First-principles data

Compound  Space group  Case  Method  Remark  Result  expt.
VTi3Si3Ge  Pm, No. 6  -  PBEsol  -  DOS within ~0.2 eV of E_F 0.538 states/eV per atom  -
NbTi  Cmmm  on the lattice of NbMn  PBE  -  DOS within ~0.2 eV of E_F 1.282 states/eV per atom; ⟨v_F⟩ 4.465 10⁵ m/s  -
ordered IrAuGa1.5Al1.5  Pm, No. 6  +1.6% axial strain along [001] at fixed cross-section  LDA  -  DOS within ~0.2 eV of E_F 0.221 states/eV per atom; E(ε) − E(0) 2.863 meV per atom; σ_uniaxial (tensile > 0) 3.618 GPa  -
Zr6CN3  R3, No. 146  (0001) biaxial strain, ε = -4.5%  r2SCAN  -  DOS within ~0.2 eV of E_F 0.609 states/eV per atom; E(ε) − E(0) 81.90 meV per atom; average in-plane stress (σ_xx + σ_yy)/2 (tensile > 0) -20.37 GPa  -
V2MoReS8  -  two-dimensional crystal, uniaxially strained in-plane by +1.5%, normal to a shortest lattice vector  PBE  -  DOS within ~0.2 eV of E_F 0.362 states/eV per atom; E(ε) − E(0) 1.913 meV per atom; 2D uniaxial stress σ (positive in tension) 1.601 N/m  -
MnB2  P6/mmm, No. 191  -3.6% biaxial strain in (11-20), no Poisson relaxation  AM05  not the ground state  DOS within ~0.2 eV of E_F 0.318 states/eV per atom; ⟨v_F⟩ 4.965 10⁵ m/s; spin polarization near E_F -3.24 %; largest on-site spin moment 1.550 μ_B  unstrained MnB2 (P6/mmm): ordered moment 2.6 μB (powder, for Mn, neutron diffraction)
MnP-type NiGe  -  -  r2SCAN  -  DOS within ~0.2 eV of E_F 0.285 states/eV per atom  -
FeAl  Pm-3m  -1% uniaxial strain along [001]  LDA  -  DOS within ~0.2 eV of E_F 1.091 states/eV per atom; ⟨v_F⟩ 3.204 10⁵ m/s; spin polarization near E_F -64.40 %; largest on-site spin moment 0.686 μ_B  unstrained FeAl (Pm-3m): ordered moment 0 μB (for Fe)
HgMnTe2  P-3m1, No. 164  keeping the CdMnTe2 lattice  PBEsol  -  DOS within ~0.2 eV of E_F 0.575 states/eV per atom; ⟨v_F⟩ 4.535 10⁵ m/s; spin polarization near E_F 18.47 %; largest on-site spin moment 3.496 μ_B  -
Ge2SiC  P-4m2  -2% biaxial strain in the (001) plane  PBE  -  DOS within ~0.2 eV of E_F 0.079 states/eV per atom; E(ε) − E(0) 8.754 meV per atom; average in-plane stress (σ_xx + σ_yy)/2 (tensile > 0) -4.180 GPa  -
NbW3Mo2  Amm2, No. 38  -  WC  -  DOS within ~0.2 eV of E_F 0.457 states/eV per atom  -
ordered Si0.5Ge0.25Sn0.25  R3m, No. 160  -  PW91  -  DOS within ~0.2 eV of E_F 0.056 states/eV per atom  -
CsCl-type LiAu  Pm-3m  +3% biaxial strain in the (111) plane, other dimensions held  r2SCAN  -  DOS within ~0.2 eV of E_F 0.215 states/eV per atom; ⟨v_F⟩ 11.56 10⁵ m/s; average in-plane stress (σ_xx + σ_yy)/2 (tensile > 0) 3.670 GPa  -
ZrNbB4  P6/mmm  -  r2SCAN  -  DOS within ~0.2 eV of E_F 0.228 states/eV per atom; G_Hill 230.8 GPa; isotropic Young's modulus in the Voigt–Reuss–Hill (VRH) scheme 538.0 GPa; elastic stiffness coefficient c11 592.8 GPa; elastic stiffness coefficient c12 91.75 GPa; elastic stiffness coefficient c13 149.0 GPa  -
PtPd3SiGe3  Pm, No. 6  -  r2SCAN  -  DOS within ~0.2 eV of E_F 0.247 states/eV per atom  -
SbTe3  R3m  -  MS2  -  DOS within ~0.2 eV of E_F 0.609 states/eV per atom; ⟨v_F⟩ 7.898 10⁵ m/s  -